Simulation summary

Compound & Space group & Case & Theory & Remark & Result & measured \\
\hline
PbO2 & I41/amd & +1% biaxial strain in the (100) plane & HSEsol & - & calculated lowest direct bandgap 1.489 eV; total energy per atom referenced to zero strain 2.174 meV/atom; mean in-plane stress (negative in compression) 2.221 GPa & - \\
tetragonal Lu2SnO & P4/nmm & - & GGA-PBEsol & - & mean density of states in a window of roughly ±0.2 eV centred on EF 0.168 states/eV per atom & - \\
tetragonal TiMnIrRu & P42/mmc & - & PET-OMat-S (machine-learned potential) & - & elastic stiffness constant C44 126.0 GPa; VRH Poisson's ratio 0.317; polycrystalline P-wave velocity 5.341 km s⁻¹; transverse elastic wave velocity in the polycrystal 2.763 km s⁻¹; elastic Debye temperature θD 379.6 K & - \\
tetragonal Cd2Sn2Se3Te & P4mm & fixed Pb2Sn2Se3Te cell & r²SCAN & - & mean nearest-neighbour distance 2.849 Å; average distance from the Cd site to its 6 nearest neighbors 3.133 Å & - \\
tetragonal TiNbPb2As2 & P4mm & - & GGA-PBEsol & - & volume 20.8 Å^3/atom & - \\
orthorhombic Mo3Pt4Co & Cmm2 & - & r2SCAN+rVV10 & - & volume 14.6 Å^3/atom & - \\
COS & R3m & +1% biaxial strain in the (10-10) plane & TASK & - & calculated lowest direct bandgap 6.160 eV & - \\
Ta4AuC2As & P-6m2 & - & GGA-PBEsol & - & formation energy -0.57 eV atom⁻¹ & - \\
rhombohedral Lu3BiO6 & R-3 & - & r²SCAN & - & formation energy -3.15 eV atom⁻¹ & - \\
orthorhombic Cu2ZnGeSTe3 & Amm2 & - & PET-MAD-S 1.6 (machine-learned potential) & - & transverse elastic wave velocity in the polycrystal 1.981 km s⁻¹; elastic Debye temperature θD 225.9 K & - \\
C20H20F6O4PS12 & P-1 & at 3 GPa & HSE06+D3(BJ) & - & calculated energy gap 0.00 eV & - \\
Ta2Mn4FeIr & Pm & - & MACE-MPA-0 (machine-learned potential) & not the ground state & modulus of rigidity (Hill average) 77.99 GPa; isotropic Young's modulus in the Voigt–Reuss–Hill (VRH) scheme 200.1 GPa; VRH Poisson's ratio 0.283; polycrystalline P-wave velocity 4.527 km s⁻¹; transverse elastic wave velocity in the polycrystal 2.492 km s⁻¹; elastic Debye temperature θD 345.5 K & - \\
C7H7BrO4 & P-1 & - & PBEsol+D3 & - & calculated energy gap 2.70 eV & - \\
Sc2Ti2Ni7Pd5 & I-42m & +3% biaxial strain in the (001) plane & r²SCAN & - & lattice constant a 5.475 Å; c 14.62 Å; crystallographic density Dx 8.550 g/cc; mean nearest-neighbour distance 2.622 Å; distance from nickel to the closest atom in its first coordination shell 2.595 Å; first-shell Ni bond distance (max.) 2.790 Å & - \\
YBrClI & P-1 & +1% uniaxial strain along [010], other dimensions held & RS-DDH & - & calculated lowest direct bandgap 4.336 eV & - \\
trigonal Sr3Al3Si2SbO14 & P321 & - & DD-r2SCANH & - & calculated energy gap 7.77 eV & - \\
InVO4 & I41/a & on the lattice of ScVO4 & SCAN+rVV10 & - & electron effective mass m* 1.26 m_0 & - \\
HfPd2In & P4/mmm & -1.5% uniaxial strain along [100] & r²SCAN & - & mean density of states in a window of roughly ±0.2 eV centred on EF 0.455 states/eV per atom; average band velocity magnitude at EF 4.539 10⁵ m/s; total energy per atom referenced to zero strain 1.210 meV/atom; axial stress under uniaxial loading (tensile positive) -1.327 GPa & - \\
triclinic C12H10Cl2CdN2O4 & P-1 & - & rVV10 & without LO-TO splitting & highest-frequency Γ mode without LO–TO splitting 3124 cm^-1 & - \\
tetragonal CsRb2RhO4 & I-4m2 & - & LAK & - & maximum atom-resolved spin moment 0.890 μB & - \\
hexagonal Mn2Rh3Ge & P63/mmc & - & r²SCAN & not the ground state & crystallographic density Dx 8.993 g/cc; mean nearest-neighbour distance 2.533 Å; lattice constant a 5.319 Å; c 7.403 Å; average distance from the Rh site to its 12 nearest neighbors 2.751 Å & - \\
rhombohedral Hf7Ni6 & R-3m & - & SevenNet-l3i5 (machine-learned potential) & without LO-TO splitting & highest-frequency Γ mode without LO–TO splitting 250 cm^-1 & - \\
rhombohedral PbZrO3 & R-3 & - & HSE & doubtful: it relaxed to a cell whose proportions differ from the given one's by over 8% & volume 19.0 Å^3/atom & PbZrO3 (Pbam): volume 14.25 Å³/atom (300 K, diffraction) \\
trigonal NbMoCo10 & P312 & under 1.5 GPa pressure & PBEsol+DMFT & - & max. long-lived d moment (PM state) 0.475 μB; largest equal-time local magnetic moment of any d shell 1.774 μB; quasiparticle mass enhancement 1/Z 1.703 & - \\